Simulation summary

crystal, symmetry, system, theory, remark, result, observed
Ti2PtZnLi2O8, #19, -, HSE06 hybrid DFT, -, computed least direct gap 4.03 eV, -
ScTa2C3, Immm, -, r2SCAN meta-GGA, -, shear modulus 217 GPa; Young's modulus 519 GPa, -
AlPt4Sc, #63, -, r2SCAN meta-GGA, -, density 15.23 g/cm³; energy above competing phases 93 meV/atom; cohesive energy 6.10 eV/atom; states at Fermi level 0.35 per eV per atom, -
Ni10KGe5, #123, -, r2SCAN meta-GGA, -, volume 14.1 Å³ per atom, -
MgTe, #58, -, r2SCAN meta-GGA, -, volume 34.8 Å³ per atom, MgTe (P63mc): volume = 33.00 Å³/atom (diffraction)
SrKSiTe3, #12, -, HSE06 hybrid DFT, -, computed band gap 2.79 eV, -
Hf5Zn2O12, #2, -, PBE0, -, computed least direct gap 6.60 eV; density 9.14 g/cm³, -
Cs(H2S)(SeH), Cm, -, an optimally tuned hybrid (PBE-based), -, tuned share of exact exchange at short range 46.9 %; spread of the Wannier function that it's tuned on 2.95 Å², -
Co2ZnF6, #136, (103) face, r2SCAN meta-GGA, -, surface energy 0.70 J/m², -
InGaN2, Pna21, -, r2SCAN+rVV10, -, shear modulus 79 GPa; Young's modulus 206 GPa, -
Ti7NiO16, #2, -, r2SCAN meta-GGA, -, shear modulus 97 GPa; Young's modulus 254 GPa, -
Al2Os3Ti, #164, -, r2SCAN meta-GGA, -, volume 13.8 Å³ per atom, -
Al6Zn3SiP4Se8, #82, (107) face, r2SCAN meta-GGA, may be polar, surface energy 0.74 J/m², -
In2SrSe2, #166, -, r2SCAN+rVV10, -, shear modulus 22 GPa; Young's modulus 56 GPa, -
In3Zn7Hg2Li2NaS15, #8, -, r2SCAN meta-GGA, -, volume 20.4 Å³ per atom, -
Zn2TeSe, R3m, -, HSE06+D3, -, volume 24.8 Å³ per atom, -